| Crystal | Space group | System | Method | Remark | Result | expt. |
|---|---|---|---|---|---|---|
| CdZn$_{4}$S$_{4}$Te | R3m | - | GGA-PBEsol | - | volume 21.9 Å³/atom | - |
| K$_{2}$MgBr$_{2}$I$_{2}$ | I4/mmm | - | GGA-PBEsol | - | electron effective mass 0.37 m_e | - |
| Mg$_{2}$SSe | P$\bar{4}$m2 | - | DFT-LDA | - | energy relative to the R-3m structure 64.68 meV/atom | - |
| CsPbBiBr$_{6}$ | P312 | on the lattice of CsPbBiCl6 | DFT-LDA | doubtful: it relaxed to a cell whose proportions differ from the given one's by over 8% | computed smallest direct gap 2.444 eV | - |
| NbW | P4/nmm | - | rSCAN | - | density of states within about 0.2 eV of the Fermi level 0.575 states/eV per atom; mean Fermi velocity 7.513 10⁵ m/s | - |
| CsLaSeTe | R3m | - | r²SCAN | - | density 4.963 g/cm³; mean distance to the nearest neighbour 3.273 Å; lattice constant a 4.618 Å; lattice constant c 26.00 Å; mean distance from the La site to its 6 nearest neighbours 3.155 Å | - |
| Mg$_{5}$Pd | P4/mmm | - | SCAN | - | computed band gap 0.00 eV | - |
| Ca$_{2}$Ni$_{3}$ | P$\bar{3}$m1 | - | HSE | - | bulk modulus 42 GPa | - |
| Sr$_{3}$CaSiGeO$_{8}$ | C2 | - | HSE | - | mean distance from Sr to its 6 nearest neighbours 2.523 Å; mean distance from Ca to its 6 nearest neighbours 2.442 Å | - |
| In$_{5}$AsSb$_{4}$ | Cm | - | HSE | - | volume 33.6 Å³/atom | - |
| SrBaNBr | R-3m | - | r²SCAN | without LO-TO splitting | highest zone-center phonon 424 cm-1 | - |
| Cs$_{2}$LaBiS$_{4}$ | P2/m | - | GGA-PBEsol | - | formation energy -1.37 eV/atom | - |
| MgZn$_{4}$Se$_{5}$ | I$\bar{4}$ | - | SevenNet-l3i5 (machine-learned potential) | - | formation energy -0.82 eV/atom | - |
| Ca$_{4}$Sn$_{2}$TeSe$_{5}$ | C2/m | - | DFT-LDA | doubtful: it includes the strain energy of another functional's geometry | energy of mixing from Ca2SnTe3 and Ca2SnSe3 in the P-3m1 structure 24.11 meV/atom | - |
| ZrCuSiAs-type LaZnAsO | P4/nmm | - | GGA-PBEsol | - | volume 18.4 Å³/atom | - |
| LaFe$_{2}$Ga$_{2}$ | I4/mmm | - | DFT-LDA | - | density of states within about 0.2 eV of the Fermi level 0.846 states/eV per atom; spin polarisation near the Fermi level -21.83 %; largest spin moment on one atom 1.951 μB | - |
| BaMgAg$_{2}$Au | Imm2 | - | GGA-PBEsol | - | computed band gap 0.00 eV | - |
| Cd$_{3}$Hg$_{2}$Se$_{5}$ | I$\bar{4}$m2 | +1% uniaxial strain along [100] | MACE-MPA-0+D3(BJ) (machine-learned potential) | - | volume 29.3 Å³/atom | - |
| BeZnSe$_{2}$ | Pna2$_{1}$ | - | r²SCAN | - | lattice constant a 6.585 Å; lattice constant b 7.651 Å; lattice constant c 6.283 Å; density 4.875 g/cm³; mean distance to the nearest neighbour 2.289 Å; mean distance from Zn to its 4 nearest neighbours 2.448 Å | - |
| Al$_{2}$ZrO$_{5}$ | Cmcm | +0.5% biaxial strain in the (001) plane | GGA-PBEsol | - | energy relative to the unstrained cell 0.527 meV/atom; mean in-plane stress, positive in tension 1.514 GPa | - |
| RbLi2AsBr6 | R-3, no. 148 | - | r2SCAN+SOC | - | hole mass (harmonic mean over directions) 2.657 m_e | - |
| Al$_{2}$CS | P$\bar{4}$m2 | - | PBEsol on HSE06 bands with spin–orbit coupling | - | electron mobility at 300 K (mean over directions) 826.2 cm²/(V s); electron mobility at 300 K (in the basal plane) 823.3 cm²/(V s); electron mobility at 300 K (along c) 831.9 cm²/(V s); hole mobility at 300 K (mean over directions) 171.5 cm²/(V s); hole mobility at 300 K (in the basal plane) 113.5 cm²/(V s); hole mobility at 300 K (along c) 287.5 cm²/(V s) | - |
| Nb3MoS8 | R3m | - | r²SCAN | doubtful: it includes the strain energy of another functional's geometry | formation energy -1.16 eV/atom | - |
| MnPd$_{2}$PtO$_{6}$ | Cmmm | - | HSE | - | volume 11.1 Å³/atom | - |
| HfZr$_{3}$Ge$_{2}$N$_{2}$ | P3m1 | - | mBEEF | - | formation energy -1.23 eV/atom | - |
| RbCrS$_{2}$ | R3m | +2% biaxial strain in the (10-10) plane | revTPSS | - | magnetic moment 0.75 μB/atom | - |
| In$_{2}$Al$_{3}$As$_{3}$Bi$_{2}$ | Imm2 | - | mBEEF | doubtful: it includes the strain energy of another functional's geometry | formation energy -0.27 eV/atom | - |
| atokite (Pd$_{3}$Sn) | - | - | PET-OMAD-S (machine-learned potential) | - | volume 15.7 Å³/atom | volume = 15.61 Å³/atom (diffraction) |
| CsNaIn$_{2}$Br$_{4}$ | P2/m | - | r2SCAN+SOC | - | formation energy -1.34 eV/atom | - |
| Zr$_{3}$Pt$_{4}$As$_{4}$ | I$\bar{4}$2m | - | GLLB-SC | - | computed band gap 0.43 eV | - |
| In3GaN4 | P-43m | - | GGA-PBEsol | - | formation energy -0.11 eV/atom | - |
| B$_{5}$N$_{2}$P$_{2}$Sb | R3m | - | PET-OMat-S (machine-learned potential) | without LO-TO splitting | highest zone-center phonon 1010 cm-1 | - |